Measurements on unstrained Zr0.5Ti0.5Se2 (P2/m) find a volume of 23.13 Å³/atom (diffraction). monoclinic ordered Zr0.5Ti0.5Se2 (P2/m) (-3% uniaxial strain along [010]) was studied in vdW-DF3-opt2, where its volume equals 22.7 Å³/atom.
Within PET-OMAD-S (machine-learned potential), rhombohedral magnesium vanadium selenide (Mg3V2Se8) (R-3m) is found to have a volume of 24.7 Å³/atom.
Within DFT (PBEsol), triclinic niobium vanadium oxide (NbV3O10) (P1) (at 1.5 GPa) is found to have a volume of 12.3 Å³/atom.
As measured, unstrained Pt2Si (I4/mmm) has a volume of 15.49 Å³/atom (diffraction). Within rMS-RPBEl, Pt2Si (I4/mmm) (+2% uniaxial strain along [110]) is found to have a volume of 15.4 Å³/atom.
Within HSE06+D3, monoclinic C10H4Cl2N4Se4 (P2_1/c) is found to have a volume of 15.3 Å³/atom.
hexagonal intermetallic NiAuPd3In (P-6m2) was studied in PET-OMat-S (machine-learned potential), where its volume equals 16.0 Å³/atom.
Within r2SCAN+D3(BJ), hexagonal SnHBr3 (P6_3) is found to have a volume of 32.0 Å³/atom.
tetragonal hafnium tin oxide (HfSnO4) (P-4m2) (at 12 GPa) was studied in DFT (PBEsol), where its volume equals 10.6 Å³/atom.
As measured, unstrained P (Cmce) has a volume of 19.03 Å³/atom (293 K, diffraction). rhombohedral elemental phosphorus (P) (R-3m) (+1.2% uniaxial strain along [0001]) was studied in vdW-DF2, where its volume equals 29.9 Å³/atom.
trigonal intermetallic Y2Pd4In3 (P-3m1) was studied in SevenNet-l3i5 (machine-learned potential), where its volume equals 20.2 Å³/atom.
Within SevenNet-l3i5 (machine-learned potential), monoclinic strontium barium lead telluride (SrBa2PbTe4) (P2/m) is found to have a volume of 40.4 Å³/atom.
Within DFT (LDA), Rh5Co (P2/m) (spins parallel) (remark: doubtful) is found to have a volume of 12.8 Å³/atom.
Within hybrid DFT (HSE06), rhombohedral Ti3Mo2C2N3 (R3m) (at 5 GPa) is found to have a volume of 9.5 Å³/atom.
Within rigid-ion Morse (force field), hexagonal magnesium scandium oxide (Mg2Sc2O5) (P6_3/mmc) (-3% uniaxial strain along [1-100]) is found to have a volume of 12.5 Å³/atom.
Experiment gives NiO (Fm-3m) a volume of 9.12 Å³/atom (diffraction). bunsenite (nickelous oxide) was studied in rVV10 (remark: not the ground state), where its volume equals 9.6 Å³/atom.
rhombohedral Al7As4Sb3 (R3) (+1.6% uniaxial strain along [0001]) was studied in MACE-MPA-0 (machine-learned potential), where its volume equals 26.0 Å³/atom.